Computed values

Measurements on unstrained GaTe (C2/m) find a volume of 29.94 Å³/atom (diffraction).
Task: estimate the DFT (LDA) result for rock-salt GaTe [Fm-3m] (-0.5% uniaxial strain along [110]).
Answer: cell volume per atom 24 Å³/atom

Q: What does DFT-r2SCAN give for Ag4In3Sn3 [P2/c]?
A: The cell volume per atom is 24 Å³/atom.

Experimentally, Ti2O3 (R-3c) has a volume of 10.53 Å³/atom (diffraction).
Q: What does DFT-r2SCAN give for corundum-type Ti₂O₃ [R3̄c]?
A: The cell volume per atom is 10 Å³/atom.

Measurements on NbTe2 (C2/m) find a volume of 26.20 Å³/atom (diffraction).
Task: estimate the DFT (LDA) result for 1T''-NbTe₂.
Answer: cell volume per atom 25 Å³/atom

Task: estimate the MACE-MPA-0 (machine-learned potential) result for intermetallic MnFe₈Pt₂Pd [Amm2] (remark: not the ground state).
Answer: cell volume per atom 13 Å³/atom

Q: What does DFT-r2SCAN give for the cesium potassium vanadium bromide Cs₂KVBr₆ [Fm3̄m] (spin-paired calculation)?
A: The cell volume per atom is 36 Å³/atom.

Q: What does DFT-PBEsol give for Sn₂BiSbSe₂S₃ [Cm]?
A: The cell volume per atom is 26 Å³/atom.

Task: estimate the DFT-PBEsol result for HgCd₃S₃Te [R3m].
Answer: cell volume per atom 27 Å³/atom

Measurements on Cr3S4 (C2/m) at ambient pressure find a volume of 15.71 Å³/atom (diffraction).
Q: What does mBEEF give for the chromium sulfide Cr₃S₄ [R3̄] (8 GPa)?
A: The cell volume per atom is 15 Å³/atom.

Q: What does PET-OMat-S (machine-learned potential) give for intermetallic PtNi₈CuSn₂ [P3m1]?
A: The cell volume per atom is 13 Å³/atom.

Task: estimate the DFT-r2SCAN result for intermetallic PtAg [Pm3̄m].
Answer: cell volume per atom 16 Å³/atom

Task: estimate the PET-OMAD-S (machine-learned potential) result for Mg₄SiGe₃N₈ [P4̄].
Answer: cell volume per atom 11 Å³/atom

Task: estimate the rev-vdW-DF2 result for Sc3TeS2 [P-3m1] (at 3 GPa).
Answer: cell volume per atom 21 Å³/atom

Q: What does PET-OMat-S+D3(BJ) (machine-learned potential) give for C6H8I4Hg2N2 [P-1] (at 2 GPa)?
A: The cell volume per atom is 15 Å³/atom.

Task: estimate the DFT-PBEsol result for Ba2SrHf3O9 [P4/mmm] (at 3 GPa).
Answer: cell volume per atom 14 Å³/atom

Q: What does BEEF-vdW give for Mo3Rh [Pm-3n]?
A: The cell volume per atom is 16 Å³/atom.

Task: estimate the vdW-DF3-opt1 result for Ca₂Mo₂NO₅ [P4/mmm].
Answer: cell volume per atom 12 Å³/atom

Q: What does DFT (LDA) give for spinel CuRh₂Se₄?
A: The cell volume per atom is 19 Å³/atom.

Measurements on WP (Pnma) find a volume of 14.39 Å³/atom (diffraction).
Task: estimate the TPSS result for orthorhombic WP.
Answer: cell volume per atom 14 Å³/atom

Q: What does PET-OMAD-S (machine-learned potential) give for SnPb4S2Te3 [I4mm] (-0.8% biaxial strain in the (001) plane)?
A: The cell volume per atom is 30 Å³/atom.

Q: What does DFT-r2SCAN give for the zirconium titanium platinum silicide ZrTi₂Pt₃Si₃ [P3m1] (+1% isotropic strain within the (0001) plane)?
A: The cell volume per atom is 18 Å³/atom.

Task: estimate the MS1 result for intermetallic RuGa₂ [Fddd].
Answer: cell volume per atom 14 Å³/atom

Task: estimate the DFT-PBEsol result for B6PAs3Sb2 [P3m1].
Answer: cell volume per atom 15 Å³/atom

Q: What does PET-MAD-S 1.6 (machine-learned potential) give for Rb₂I₃BrF₂ [I4mm]?
A: The cell volume per atom is 34 Å³/atom.

Q: What does DFT-PBEsol give for Sn₃SSeTe [Cm]?
A: The cell volume per atom is 27 Å³/atom.

Q: What does PET-OMat-S (machine-learned potential) give for the zirconium vanadium nitride ZrV₂N [P4/nmm]?
A: The cell volume per atom is 13 Å³/atom.

Task: estimate the DFT-PBEsol result for Ti₃C₂N [Immm] (6 GPa).
Answer: cell volume per atom 9 Å³/atom

Q: What does DFT-r2SCAN give for the barium gallium oxide Ba₃Ga₂O₆ [R3̄c]?
A: The cell volume per atom is 18 Å³/atom.

Q: What does PET-MAD-S 1.6 (machine-learned potential) give for intermetallic Zr₄RhCu [Cmmm]?
A: The cell volume per atom is 19 Å³/atom.

Task: estimate the DFT-PBEsol result for the yttrium scandium indium nitride Y₃Sc₂InN₆ [Pmm2].
Answer: cell volume per atom 13 Å³/atom

Task: estimate the MACE-MPA-0+D3(BJ) (machine-learned potential) result for Pb₄SSe₂Te [P4̄m2] (remark: doubtful: it relaxed to a cell whose proportions differ from the given one's by over 8%).
Answer: cell volume per atom 41 Å³/atom

Task: estimate the HSE06+D3(BJ) result for VW₃S₇Te [P3m1].
Answer: cell volume per atom 17 Å³/atom